First-principles data

* B1 SrSe: GGA-PBE computed band gap Eg 2.15 eV [lab value: band gap 3.81 eV (NaCl type, single crystal, 2 K, indirect, X conduction band to Gamma valence band)]
* ordered Ti0.5Hf0.5C [I4_1/amd, No. 141]: r²SCAN computed band gap Eg 0.00 eV
* antifluorite Rb2Te: GW (G0W0@PBE) computed band gap Eg 3.40 eV [lab value: Rb2Te (phase not stated): band gap 3.3 eV]
* alpha-NiS: HSE03 computed band gap Eg 0.00 eV [lab value: band gap 0.15 eV (hexagonal NiAs-type, low-temperature phase, single crystal, optical reflectivity)]
* yttrium nitride (YN) [Fm-3m, No. 225], keeping the ScN lattice: RPBE computed band gap Eg 0.00 eV
* NiAs-type SnCu [P6_3/mmc, No. 194], P = 4 GPa: GGA-PBEsol computed band gap Eg 0.00 eV
* ordered CdS0.5Se0.5 [P-4m2, No. 115]: GW (G0W0@PBE) computed band gap Eg 1.55 eV
* TaNbAl6 [Cmmm]: GGA-PBEsol computed band gap Eg 0.00 eV